First-principles data

- intermetallic ScZnAl2 (#123): r2SCAN meta-GGA (remark: metallic, and in good metals electrons carry most of the heat) electronic thermal conductivity by Wiedemann Franz at 300 K 97 W/(m K), bulk over shear modulus 1.19, longitudinal sound speed 6.88 km/s, transverse sound speed 4.33 km/s, mean sound speed 4.76 km/s, Debye temperature 554 K, minimum lattice thermal conductivity 1.3 W/(m K)
- intermetallic LuRhAl (#62): r2SCAN meta-GGA (remark: metallic, and in good metals electrons carry most of the heat) electronic thermal conductivity by Wiedemann Franz at 300 K 19 W/(m K), bulk over shear modulus 3.08, longitudinal sound speed 4.37 km/s, transverse sound speed 2.08 km/s, mean sound speed 2.34 km/s, Debye temperature 265 K, minimum lattice thermal conductivity 0.69 W/(m K)
- zirconium oxide (Zr5O2) (#15): r2SCAN meta-GGA (remark: metallic, and in good metals electrons carry most of the heat) electronic thermal conductivity by Wiedemann Franz at 300 K 9.2 W/(m K), bulk over shear modulus 1.92, longitudinal sound speed 6.14 km/s, transverse sound speed 3.41 km/s, mean sound speed 3.80 km/s, Debye temperature 439 K, minimum lattice thermal conductivity 1.1 W/(m K)
- Ta4Nb3 (R-3m): r2SCAN meta-GGA (remark: metallic, and in good metals electrons carry most of the heat) electronic thermal conductivity by Wiedemann Franz at 300 K 37 W/(m K), bulk over shear modulus 3.53, longitudinal sound speed 4.47 km/s, transverse sound speed 2.02 km/s, mean sound speed 2.28 km/s, Debye temperature 259 K, minimum lattice thermal conductivity 0.69 W/(m K)
- intermetallic Y2RhGa3 (#8): r2SCAN meta-GGA (remark: metallic, and in good metals electrons carry most of the heat) electronic thermal conductivity by Wiedemann Franz at 300 K (PBEsol) 16 W/(m K), bulk over shear modulus 2.16, longitudinal sound speed 4.68 km/s, transverse sound speed 2.50 km/s, mean sound speed 2.80 km/s, Debye temperature 308 K, minimum lattice thermal conductivity 0.74 W/(m K)
- SrPtAs (P63/mmc): r2SCAN meta-GGA (remark: metallic, and in good metals electrons carry most of the heat) electronic thermal conductivity by Wiedemann Franz at 300 K 15 W/(m K), bulk over shear modulus 2.37, longitudinal sound speed 3.90 km/s, transverse sound speed 2.03 km/s, mean sound speed 2.27 km/s, Debye temperature 235 K, minimum lattice thermal conductivity 0.54 W/(m K) [expt.: Debye temperature 241 K (calorimetric, low-temperature heat capacity)]
- intermetallic SrPtIn2 (#63): r2SCAN meta-GGA (remark: metallic, and in good metals electrons carry most of the heat) electronic thermal conductivity by Wiedemann Franz at 300 K 34 W/(m K), bulk over shear modulus 1.98, longitudinal sound speed 3.40 km/s, transverse sound speed 1.87 km/s, mean sound speed 2.08 km/s, Debye temperature 213 K, minimum lattice thermal conductivity 0.47 W/(m K)
- intermetallic Zr2Al3 (#43): r2SCAN meta-GGA (remark: metallic, and in good metals electrons carry most of the heat) electronic thermal conductivity by Wiedemann Franz at 300 K 21 W/(m K), bulk over shear modulus 1.53, longitudinal sound speed 6.77 km/s, transverse sound speed 4.00 km/s, mean sound speed 4.44 km/s, Debye temperature 498 K, minimum lattice thermal conductivity 1.2 W/(m K)
- intermetallic Ir5Sn6Bi (#107): r2SCAN meta-GGA (remark: metallic, and in good metals electrons carry most of the heat) electronic thermal conductivity by Wiedemann Franz at 300 K 11 W/(m K), bulk over shear modulus 2.24, longitudinal sound speed 4.33 km/s, transverse sound speed 2.29 km/s, mean sound speed 2.56 km/s, Debye temperature 279 K, minimum lattice thermal conductivity 0.67 W/(m K)
- intermetallic YIn7 (#225): r2SCAN meta-GGA (remark: metallic, and in good metals electrons carry most of the heat) electronic thermal conductivity by Wiedemann Franz at 300 K 29 W/(m K), bulk over shear modulus 3.62, longitudinal sound speed 3.08 km/s, transverse sound speed 1.38 km/s, mean sound speed 1.56 km/s, Debye temperature 157 K, minimum lattice thermal conductivity 0.37 W/(m K)
- MnZn2 (I41/amd): r2SCAN meta-GGA (remark: metallic, and in good metals electrons carry most of the heat) electronic thermal conductivity by Wiedemann Franz at 300 K (PBEsol) 37 W/(m K), bulk over shear modulus 1.75, longitudinal sound speed 4.58 km/s, transverse sound speed 2.61 km/s, mean sound speed 2.90 km/s, Debye temperature 359 K, minimum lattice thermal conductivity 0.94 W/(m K)
- VIr7 (Fm-3m): r2SCAN meta-GGA (remark: metallic, and in good metals electrons carry most of the heat) electronic thermal conductivity by Wiedemann Franz at 300 K 81 W/(m K), bulk over shear modulus 1.49, longitudinal sound speed 5.72 km/s, transverse sound speed 3.40 km/s, mean sound speed 3.77 km/s, Debye temperature 465 K, minimum lattice thermal conductivity 1.2 W/(m K)
- barium tantalum oxide (Ba2TaO4) (#139): r2SCAN meta-GGA (remark: metallic, and in good metals electrons carry most of the heat) electronic thermal conductivity by Wiedemann Franz at 300 K 21 W/(m K), bulk over shear modulus 2.19, longitudinal sound speed 5.10 km/s, transverse sound speed 2.72 km/s, mean sound speed 3.04 km/s, Debye temperature 359 K, minimum lattice thermal conductivity 0.92 W/(m K)
- SrRh2GeP (#107): r2SCAN meta-GGA (remark: metallic, and in good metals electrons carry most of the heat) electronic thermal conductivity by Wiedemann Franz at 300 K (PBEsol) 25 W/(m K), bulk over shear modulus 1.78, longitudinal sound speed 4.42 km/s, transverse sound speed 2.50 km/s, mean sound speed 2.78 km/s, Debye temperature 310 K, minimum lattice thermal conductivity 0.73 W/(m K)
- titanium vanadium aluminum nitride (Ti3VAl2N2) (#156): r2SCAN meta-GGA (remark: metallic, and in good metals electrons carry most of the heat) electronic thermal conductivity by Wiedemann Franz at 300 K 22 W/(m K), bulk over shear modulus 1.24, longitudinal sound speed 8.65 km/s, transverse sound speed 5.39 km/s, mean sound speed 5.94 km/s, Debye temperature 758 K, minimum lattice thermal conductivity 2.0 W/(m K)
- β-brass (CuZn) (#221): r2SCAN meta-GGA (remark: metallic, and in good metals electrons carry most of the heat) electronic thermal conductivity by Wiedemann Franz at 300 K 190 W/(m K), bulk over shear modulus 3.33, longitudinal sound speed 4.70 km/s, transverse sound speed 2.18 km/s, mean sound speed 2.45 km/s, Debye temperature 315 K, minimum lattice thermal conductivity 0.94 W/(m K) [expt.: Debye temperature 249 K (β' (CsCl type), from Mössbauer recoilless fraction, about 49 at.% Zn, 67Zn Mössbauer recoilless fraction)]